DFT results

ZrNiCu2 [C2] by r2SCAN → volume 13.7 Å3/atom
LaRuSiO5 [Pbam] by r2SCAN → volume 11.6 Å3/atom
CrMoF7 [C2] by r2SCAN+U+rVV10 → volume 12.3 Å3/atom
Ti2RhCu2Ge2Si2 [P4/nmm] by r2SCAN → volume 14.5 Å3/atom
Sn3SbAs [R-3m] by r2SCAN+rVV10 → volume 29.1 Å3/atom
La3Nb2Ge2 [I4/mmm] by r2SCAN → volume 26.2 Å3/atom
Hf3TiN5 [P63/mmc] by r2SCAN → volume 11.9 Å3/atom
Zr4CoPd4Sn4 [P-43m] by r2SCAN+rVV10 → volume 19.9 Å3/atom
Co2B6O9ClF2(NO3) [P3] by r2SCAN+U+rVV10 → volume 10.6 Å3/atom
AgMnFeO4 [P2/m] by r2SCAN+U → volume 13.1 Å3/atom
CsCuHfS3 [P21/m] by r2SCAN → volume 24.8 Å3/atom
NaCaCuCl4 [Pnma] by r2SCAN → volume 24.2 Å3/atom
Fe4VSe5 [P21/m] by r2SCAN+rVV10 → volume 20.3 Å3/atom
La3Hf4N3 [P21/m] by r2SCAN → volume 19.6 Å3/atom
ZrB8 [P-3m1] by r2SCAN → volume 8.4 Å3/atom
La2WO5 [Pmmm] by r2SCAN → volume 15.3 Å3/atom
Zn2HfO4 [C2/m] by r2SCAN → volume 11.7 Å3/atom
LiZn2ScS4 [P-3m1] by r2SCANh → volume 19.0 Å3/atom
NiCoIr2O6 [Pmn21] by r2SCAN+U → volume 10.2 Å3/atom
Cu3VS3 [C2/m] by r2SCAN+rVV10 → volume 15.4 Å3/atom
CrB-type strontium monosilicide [Cmcm], without spin polarization by r2SCAN → volume 27.7 Å3/atom [measured: SrSi (Cmcm): volume 27.64 Å³/atom (diffraction)]
KZnP [P63/mmc] by r2SCAN+rVV10 → volume 23.7 Å3/atom [measured: volume 24.48 Å³/atom (diffraction)]
FrFe2Cl7 [Aea2] by r2SCAN+U → volume 31.5 Å3/atom
Ti2Zn3Sn [Cmcm] by r2SCAN → volume 16.1 Å3/atom